formula  space group  case  observed  functional  remark  result
Cd2Mg5Hg3S8TeSe  Pm  -  -  PBEsol  -  volume per atom 25.1 Å3/atom
tetragonal LaCu₂Si₂  I4/mmm, no. 139  Si-site Ga, sublattice concentration 1/10  -  PBEsol  -  lattice parameter a 4.128 Å; c 9.817 Å; average of the 5 shortest interatomic distances from the doping site 2.475 Å; ΔV_atom/V_atom 0.764 %
Pd4GeSi  P-6  -  -  r2SCAN  -  volume per atom 14.6 Å3/atom
TiSn3O8  Cmmm  neutral Sn vacancy (site 2 of 2), 24-atom cell, from the pure elements  -  PBEsol  -  defect formation enthalpy ΔH_f 11.18 eV
trigonal Ca₂PbF₆ (10-10) surface  P-3m1, no. 164  13.9 Å thick film  -  RPBE  doubtful: it includes the strain energy of another functional's geometry  specific surface energy 0.58 J/m^2
epsilon-Ti₂N  P4₂/mnm, no. 136  -  formation enthalpy -397.4 kJ/mol (handbook value quoted as experimental)  PBE  -  formation energy -1.33 eV per atom
MgCdGa4O8  F-43m  neutral O vacancy (next to 1 Cd and 3 Ga), 28-atom cell, from the pure elements  -  SevenNet-l3i5 (machine-learned potential)  -  defect formation enthalpy ΔH_f 4.08 eV
Mg3SSe2  P-3m1  (10-10) surface, 6.6 Å film  -  HSE06@PBE  -  computed bandgap 1.73 eV
Hf2SnS6  C2/m  -  -  SevenNet-l3i5+D3(BJ) (machine-learned potential)  -  formation energy -1.31 eV per atom
trigonal MoSSe  P-3m1, no. 164  2D sheet, 2-layer  -  PBE+D3(BJ)  doubtful  ionisation energy 5.82 eV
Pd  Fm-3m  -  -  r2SCAN+SOC  -  D(E) averaged from about 0.2 eV below to about 0.2 eV above E_F 2.001 states/eV per atom; ⟨v_F⟩ 2.881 10⁵ m/s
monoclinic ordered GeTe₀.₅Se₀.₅  Pm, no. 6  -  -  LDA  -  Debye temperature from elastic constants 260.0 K
tetragonal NaAgSc₂Te₂Se₂  P4/mmm, no. 123  -  -  r2SCAN  -  D(E) averaged from about 0.4 eV below to about 0.4 eV above E_F 0.260 states/eV per atom
cubic VNiSi  F-43m, no. 216  neutral vanadium-on-Ni antisite defect, supercell of 24 atoms  -  PBE  -  cell spin magnetic moment 2.673 μB; highest spin moment of any atom 0.565 μB
orthorhombic Mg₅AlZn₂  Amm2, no. 38  -  -  PBE  -  density 2.973 g cm⁻³; mean NN distance 2.959 Å; lattice parameter a 4.821 Å; unit-cell parameter b 6.284 Å; c 10.30 Å; mean bond length at the Al site for 12-fold coordination 3.022 Å
LiInO2  I41/amd  (110) surface, 9.2 Å film  -  PBEsol  -  ionisation energy 5.47 eV
orthorhombic AuSn₂Sb₂  Aea2, no. 41  -  -  PBE+D3(BJ)  doubtful: it includes the strain energy of another functional's geometry  formation energy -0.03 eV per atom
trigonal TiPtSe₂Te₂  P3m1, no. 156  2D sheet, 1 layer thick  -  r2SCAN+SOC  -  D(E) averaged from about 0.2 eV below to about 0.2 eV above E_F 0.342 states/eV per atom
rhombohedral BiSbTe₃  R3m, no. 160  2D sheet, 1 layer thick  -  HSE06@PBE  -  computed bandgap 1.22 eV
tetragonal Sc₂Ni₂Sn (100) surface  P4/mbm, no. 127  10.7 Å thick film  -  r2SCAN  -  workfunction 3.21 eV
orthorhombic In₃SbAs₂  Cmc2₁, no. 36  -  -  PBEsol  -  transverse sound velocity v_t of the polycrystalline aggregate 2.026 km s⁻¹; Debye temperature from elastic constants 216.3 K
anti-CdI2-type Ti2O  P-3m1  (10-10) surface, 7.7 Å film  -  LDA  -  workfunction 3.38 eV
2H-MoS2  P63/mmc  Fe substituting for Mo, 1 in 8  -  PBE+D3(BJ)  doubtful  cell spin magnetic moment 2.004 μB
monoclinic Li₂CaGeSO₃  Cm, no. 8  Ge-site Ga, sublattice concentration 1/4  -  PBEsol  -  lattice parameter a 6.860 Å; unit-cell parameter b 7.101 Å; c 5.231 Å; average of the 3 shortest interatomic distances from the doping site 1.850 Å; ΔV_atom/V_atom -0.212 %